Calculations on Sn2Pb3SeTe4 in R-3m, #166 (-0.8% biaxial strain parallel to (11-20)) with hybrid DFT (HSE06) yield a lattice parameter c of 54.87 Å, a density of 7.479 g/cm^3, an average nearest-neighbor distance of 3.137 Å, a shortest Se–X distance (X in the first shell) of 3.080 Å, a maximum distance from Se to its first-shell neighbors of 3.110 Å and a strain component in the direction normal to (11-20) of 0.522 %.

Calculations on Mn2BaAs2O in P4/mmm, #123 with DFT (PBEsol) (remark: doubtful) yield a lattice parameter c of 6.504 Å.

With DFT (r2SCAN), we obtain for the Sc-Zr-Ru-Co compound ScZrRuCo in P4mm, #99 (+2.4% biaxial strain parallel to (100)) a lattice parameter c of 6.460 Å, a density of 7.338 g/cm^3, an average nearest-neighbor distance of 2.776 Å, a shortest Co–X distance (X in the first shell) of 2.751 Å, a maximum distance from Co to its first-shell neighbors of 3.317 Å and a strain component in the direction normal to (100) of -1.318 %.

With hybrid DFT (HSE06), we obtain for Ga2ZnSiAs4 in I-42m, #121 (-1% biaxial strain parallel to (100)) a lattice parameter c of 11.04 Å, a density of 5.014 g/cm^3, an average nearest-neighbor distance of 2.394 Å, a shortest Si–X distance (X in the first shell) of 2.359 Å, a maximum distance from Si to its first-shell neighbors of 2.359 Å and a strain component in the direction normal to (100) of 0.856 %.

With DFT (r2SCAN), we obtain for ZrSiC2 in P63mc, #186 (remark: doubtful: two programs disagree under PBEsol) a lattice parameter c of 10.86 Å.

Calculations on LaNaGeO4 in P4/nmm, #129 with DFT (r2SCAN) (remark: doubtful: two programs disagree under PBEsol) yield a lattice parameter c of 13.81 Å.

With hybrid DFT (HSE06), we obtain for Ga2CuAsS2 in I-4m2, #119 (uniaxial [100] strain of +1%) a lattice parameter c of 16.27 Å, a density of 4.647 g/cm^3, an average nearest-neighbor distance of 2.351 Å, a shortest S–X distance (X in the first shell) of 2.334 Å, a maximum distance from S to its first-shell neighbors of 2.348 Å and an average Poisson strain of -0.270 %.

Calculations on ordered Ba0.5Sr0.5Mg2Ag3 in P6/mmm, #191 (+1.5% biaxial strain parallel to (10-10)) with DFT (r2SCAN) yield a lattice parameter c of 9.016 Å, a density of 5.631 g/cm^3, an average nearest-neighbor distance of 2.938 Å, a shortest Mg–X distance (X in the first shell) of 2.816 Å, a maximum distance from Mg to its first-shell neighbors of 2.880 Å and a strain component in the direction normal to (10-10) of -1.025 %.

Calculations on ordered Ga0.5In0.5Se in R3m, #160 with DFT (r2SCAN) (remark: doubtful) yield a lattice parameter c of 21.76 Å and an average nearest-neighbor distance at the 6-coordinate Ga site of 3.088 Å.

Measurements on unstrained YSi2 (alpha-ThSi2 type, I41/amd) find a = 4.04, c = 13.42 Å. Measurements on unstrained YSi2 (tetragonal, I41/amd) find a density of 4.39 g/cm³ (theoretical density). With DFT (r2SCAN), we obtain for tetragonal yttrium disilicide (uniaxial [100] strain of +3%) a lattice parameter c of 14.17 Å, a density of 4.164 g/cm^3, an average nearest-neighbor distance of 2.585 Å, a shortest Si–X distance (X in the first shell) of 2.340 Å, a maximum distance from Si to its first-shell neighbors of 2.362 Å and an average Poisson strain of -1.193 %.

Experimentally, unstrained AgAlSe2 (chalcopyrite, I-42d) has a = 5.968, c = 10.77 Å (298 K) and a density of 5.07 g/cm³ (X-ray). Calculations on chalcopyrite silver aluminium selenide in I-42d, #122 (uniaxial [100] strain of +1%) with DFT (r2SCAN) yield a lattice parameter c of 10.87 Å, a density of 4.929 g/cm^3, an average nearest-neighbor distance of 2.465 Å, a shortest Ag–X distance (X in the first shell) of 2.667 Å, a maximum distance from Ag to its first-shell neighbors of 2.669 Å and an average Poisson strain of -0.412 %.

Calculations on the francium lithium sulfide FrLi3S2 in P-3m1, #164 (+1% biaxial strain parallel to (10-10)) with DFT (r2SCAN) yield a lattice parameter c of 6.639 Å, a density of 2.502 g/cm^3, an average nearest-neighbor distance of 2.507 Å, a shortest S–X distance (X in the first shell) of 2.229 Å and a maximum distance from S to its first-shell neighbors of 2.230 Å.

With rVV10, we obtain for the indium tin chromium fluoride InSnCrF6 in P3, #143 (remark: doubtful) a lattice parameter c of 4.948 Å.

Calculations on the Y-Co-Al compound YCoAl5 in P4/mmm, #123 (uniaxial [100] strain of +2%) with DFT (r2SCAN) yield a lattice parameter c of 6.808 Å, a density of 3.879 g/cm^3, an average nearest-neighbor distance of 2.609 Å, a shortest Al–X distance (X in the first shell) of 2.445 Å, a maximum distance from Al to its first-shell neighbors of 3.011 Å and an average Poisson strain of -0.299 %.

Calculations on ordered Cd0.8Hg0.2Se0.2Te0.8 in I-4, #82 (uniaxial [110] strain of +2.4%) with hybrid DFT (HSE06) yield a lattice parameter c of 6.396 Å, a density of 6.019 g/cm^3, an average nearest-neighbor distance of 2.762 Å, a shortest Se–X distance (X in the first shell) of 2.684 Å, a maximum distance from Se to its first-shell neighbors of 2.691 Å and an average Poisson strain of -0.857 %.

Measurements on unstrained Si (diamond type, Fd-3m) find a density of 2.33 g/cm³. Measurements on unstrained Si (δ, hP4, P63/mmc) find a = 3.8, c = 6.28 Å (metastable, decompressed from β-Si). With DFT (r2SCAN), we obtain for hexagonal diamond silicon (-1.5% biaxial strain parallel to (10-10)) a lattice parameter c of 6.240 Å, a density of 2.373 g/cm^3, an average nearest-neighbor distance of 2.331 Å, a shortest Si–X distance (X in the first shell) of 2.331 Å, a maximum distance from Si to its first-shell neighbors of 2.345 Å and a strain component in the direction normal to (10-10) of 0.698 %.

Measurements on unstrained FePt (P4/mmm) find a = 2.724, c = 3.72 Å (diffraction). Measurements on unstrained FePt (tetraferroplatinum, tetragonal, P4/mmm) find a density of 15.16 g/cm³. Calculations on L10 FePt in P4/mmm (+3% uniaxial strain along [100]) with DFT (r2SCAN) yield a lattice parameter c of 3.666 Å, a density of 14.78 g/cm^3, an average nearest-neighbor distance of 2.684 Å, a shortest Fe–X distance (X in the first shell) of 2.684 Å, a maximum distance from Fe to its first-shell neighbors of 2.812 Å and an average Poisson strain of -0.831 %.

Measurements on N (β, P63/mmc) at ambient pressure find a = 4.05, c = 6.604 Å (below -210.00 °C). Calculations on N (nitrogen) in P63/mmc, #194 (under an applied pressure of 1.5 GPa) with HSE06+D3 (remark: doubtful: two programs disagree under rVV10) yield a lattice parameter c of 7.041 Å, a shortest N–X distance (X in the first shell) of 1.102 Å, a maximum distance from N to its first-shell neighbors of 1.102 Å and a relative volume variation of -18.38 %.

Experimentally, unstrained Ta2Si (C16, I4/mcm) has a density of 13.5 g/cm³ (calculated from lattice constants). Experimentally, unstrained Ta2Si (CuAl2 type, I4/mcm) has a = 6.157, c = 5.04 Å. With DFT (r2SCAN), we obtain for Ta2Si (ditantalum silicide) in I4/mcm, #140 (uniaxial [100] strain of +1.2%) a lattice parameter c of 5.030 Å, a density of 13.42 g/cm^3, an average nearest-neighbor distance of 2.595 Å, a shortest Si–X distance (X in the first shell) of 2.515 Å, a maximum distance from Si to its first-shell neighbors of 2.638 Å and an average Poisson strain of -0.375 %.

With hybrid DFT (HSE06), we obtain for the yttrium chromium fluoride YCrF6 in R-3, #148 (-4.5% biaxial strain parallel to (0001)) (remark: doubtful: two programs disagree under PBEsol) a lattice parameter c of 14.35 Å and a strain component in the direction normal to (0001) of 1.652 %.

Experimentally, unstrained YNi2B2C (body-centred tetragonal, I4/mmm) has c = 10.53 Å (single crystal). Calculations on YNi2B2C (yttrium nickel borocarbide) in I4/mmm, #139 (-1.2% biaxial strain parallel to (100)) with DFT (r2SCAN) yield a lattice parameter c of 10.29 Å, a density of 6.259 g/cm^3, an average nearest-neighbor distance of 1.843 Å, a shortest Y–X distance (X in the first shell) of 2.488 Å, a maximum distance from Y to its first-shell neighbors of 2.488 Å and a strain component in the direction normal to (100) of 1.195 %.

Calculations on HfAs2O6F2 in P-3m1, #164 with HSE06+D3 (remark: doubtful: two programs disagree under rVV10) yield a lattice parameter c of 6.097 Å.

When unstrained Ba3SrTa2O9 (P-3m1) is measured, a = 5.95, c = 7.47 Å (powder). With hybrid DFT (HSE06), we obtain for Ba3SrTa2O9 in P-3m1 (+2.4% biaxial strain in the (10-10) plane) a lattice parameter c of 7.808 Å, a density of 6.927 g/cm^3, an average nearest-neighbor distance of 2.166 Å, a shortest Sr–X distance (X in the first shell) of 2.410 Å, a maximum distance from Sr to its first-shell neighbors of 2.459 Å and a strain component in the direction normal to (10-10) of -1.454 %.

With DFT (r2SCAN), we obtain for the La-Pt-Al compound LaPt4Al3 in R-3m, #166 (+1.5% biaxial strain parallel to (11-20)) a lattice parameter c of 27.32 Å, a density of 11.53 g/cm^3, an average nearest-neighbor distance of 2.622 Å, a shortest Al–X distance (X in the first shell) of 2.527 Å, a maximum distance from Al to its first-shell neighbors of 2.752 Å and a strain component in the direction normal to (11-20) of -1.265 %.